Calculated properties

(10-11)-oriented hexagonal TiCo₆Sn₆ surface in P6/mmm, t_film = 8.0 Å by PBEsol (remark: doubtful) → D(E) averaged from about 0.2 eV below to about 0.2 eV above EF 1.103 states/eV per atom, spin polarization P close to the Fermi level -22.38 %, largest local magnetic moment (spin contribution) 1.047 μB
rhombohedral SrLa₂ZrO₆ in R3, N_O center (next to 1 Zr), 16.7% N doping by PBE0 → computed ε(lowest unoccupied) − ε(highest occupied) 2.762 eV, total magnetization of the cell 1 μB, largest local magnetic moment (spin contribution) 0.548 μB
(100)-oriented orthorhombic IrCo₄Al₅ surface in Cmmm, t_film = 8.1 Å by r2SCAN → workfunction 4.95 eV
tetragonal MgCd₄S₅ in I-4m2 by r²SCAN+SOC → computed largest spacing between adjacent energy levels near the Fermi level 1.875 eV, computed ε(lowest unoccupied) − ε(highest occupied) 1.875 eV
tetragonal Ti₅B₂Se in I4/mcm, neutral Hᵢ center, supercell of 32 atoms by TASK → D(E) averaged from about 0.4 eV below to about 0.4 eV above EF 0.877 states/eV per atom
(10-10)-oriented hexagonal Mn₅Co surface in P-62m, t_film = 11.1 Å by PBEsol (remark: doubtful) → computed bandgap 0.00 eV
monoclinic Er₂Si₂O₇ (erbium disilicate) in C2/m by OFR2 → largest local magnetic moment (spin contribution) 2.888 μB; vs experiment: ordered moment = 6.61 μB (C-type thortveitite, monoclinic, for Er, 0.32 K, neutron powder diffraction)
monoclinic La₂Bi₂O₄TeSe in Pm by PBEsol → frequency of the highest optical mode at Γ in the computed cell 439.5 1/cm, mixing enthalpy with respect to P21/m LaBiO₂Se and P21/m LaBiO₂Te 10.37 meV atom⁻¹